Calculated properties

According to DFT (PBEsol), MoO2 [Fm-3m] has a highest spin moment of any atom of 1.401 Bohr magnetons.
According to r2SCAN+rVV10, NaTl2MnCl6 [I4/m] has a highest spin moment of any atom of 3.717 Bohr magnetons.
According to HSE12, magnetite (Fe3O4) [Fd-3m] has a highest spin moment of any atom of 4.199 Bohr magnetons. As measured, Fe3O4 (Fd-3m) has an ordered moment of 3.7 μB (powder, for Fe, 298 K, B (octahedral) site, room temperature uncertain).
According to HSE03, Fe2N [P-31m] has a highest spin moment of any atom of 3.079 Bohr magnetons. Measurements on Fe2N (Pbcn) find an ordered moment of 0.06 μB (for Fe, average moment per Fe).
At the TM level, Sc2IrBiO8 [Cmmm] (remark: not the ground state) shows a highest spin moment of any atom of 1.107 Bohr magnetons.
According to HISS, a thin (11-20)-oriented layer of FrCrSe2 (~8 Å thick, indexed on the ordered crystal's axes, outermost Fr replaced by Na) has a highest spin moment of any atom of 3.283 Bohr magnetons.
According to DFT (PBEsol), CuAuF5 [C2/c] has a highest spin moment of any atom of 0.000 Bohr magnetons.
According to r2SCAN meta-GGA, Na2ScCrSe4 [P2/m] has a highest spin moment of any atom of 3.090 Bohr magnetons.
At the r2SCAN+rVV10 level, the (001) face of NaCrF6 [Fm-3m] (4.1-Å-thick slab) shows a highest spin moment of any atom of 0.882 Bohr magnetons.
According to PBEsol+SOC, the (010) surface of Ag2MnCr2S6 [C2/m] (5.1 Å film) has a highest spin moment of any atom of 3.092 Bohr magnetons and a largest orbital moment magnitude on any atom of 0.004 Bohr magnetons.
At the DFT (PBEsol) level, CsAgRuBr6 [P312] shows a highest spin moment of any atom of 1.130 Bohr magnetons.
According to HSE06 hybrid DFT, Cs2NaMnH6 [P-3m1] has a highest spin moment of any atom of 1.786 Bohr magnetons.
At the r2SCAN meta-GGA level, orthorhombic GdMnO3 (remark: not the ground state) shows a highest spin moment of any atom of 6.934 Bohr magnetons.
According to HSE06 hybrid DFT, the (100) surface of NaNiO2 [Pmmn] (5.6 Å film) has a highest spin moment of any atom of 1.603 Bohr magnetons.
At the SCAN+rVV10 level, MnPtSe3S [Pm] (remark: doubtful: the cell isn't fully relaxed) shows a highest spin moment of any atom of 3.312 Bohr magnetons and a ΔE_mix vs. P2/m MnPtSe4 and P2/m MnPtS4 of 6.436 meV per atom.
At the HSE06 hybrid DFT level, Ba2Cu2Cr2TeS5 [Pm] shows a highest spin moment of any atom of 3.122 Bohr magnetons.
At the vdW-DF2 level, CoSb2O3Br2 [P-1] (remark: not the ground state) shows a highest spin moment of any atom of 2.507 Bohr magnetons.
According to r2SCAN meta-GGA, a Ta_Y center in Y2Si2O7 [P2_1/m] (sublattice concentration 1/8) (remark: doubtful: two programs disagree under PBEsol) has a highest spin moment of any atom of 1.061 Bohr magnetons.
At the r2SCAN meta-GGA level, a Mo_Ga center (4-fold site) in α-Ga4GeO8 [C2/m] (8.33% Mo doping) (remark: doubtful) shows a highest spin moment of any atom of 0.599 Bohr magnetons.
At the r2SCAN meta-GGA level, the (001) face of α-Gd2S3 (7.5-Å-thick slab) shows a highest spin moment of any atom of 6.780 Bohr magnetons.
According to HSE06 hybrid DFT, BaMgRu2O8 [I-4] has a highest spin moment of any atom of 1.108 Bohr magnetons.
According to r2SCAN meta-GGA, Cs2MnSnTe4 [Fddd] has a highest spin moment of any atom of 4.204 Bohr magnetons.
According to MS0, an In_Ta center in cubic double perovskite Sr2AlTaO6 (sublattice concentration 1/4) has a highest spin moment of any atom of 0.148 Bohr magnetons.
According to vdW-DF-cx+U, GdNbO4 [C2/c] has a highest spin moment of any atom of 6.842 Bohr magnetons.
At the r2SCAN meta-GGA level, the (0001) face of NiGeO3 [R-3] (18.2-Å-thick slab) shows a highest spin moment of any atom of 1.683 Bohr magnetons.
At the rev-vdW-DF2 level, Ba2OsInO6 [Fm-3m] (remark: not the ground state) shows a highest spin moment of any atom of 1.959 Bohr magnetons.
At the DFT (PBEsol) level, the (001) face of RbTiSe2 [C2/c] (5.5-Å-thick slab) shows a highest spin moment of any atom of 0.746 Bohr magnetons.
At the MGGAC level, the (100) face of trirutile Ta2VO6 (9.5-Å-thick slab) (remark: not the ground state) shows a highest spin moment of any atom of 2.546 Bohr magnetons.
According to HSE06 hybrid DFT, a Co_Cu center in Ag2CuAlSe4 [I-4] (sublattice concentration 1/4) has a highest spin moment of any atom of 2.264 Bohr magnetons.
At the r2SCAN meta-GGA level, Rb2NaHoF6 [I4/m] shows a highest spin moment of any atom of 3.915 Bohr magnetons.
At the PBEsol+SOC level, K2NaUCl6 [Fm-3m] shows a highest spin moment of any atom of 2.465 Bohr magnetons and a largest orbital moment magnitude on any atom of 4.402 Bohr magnetons.
According to DFT (PBEsol), P substituting for O (site 4 of 5) in RbLaW2O8 [C2/m] (1 in 16) (remark: doubtful: differences from other cells or methods may come from unequal k-meshes, smearings or other settings) has a highest spin moment of any atom of 0.343 Bohr magnetons.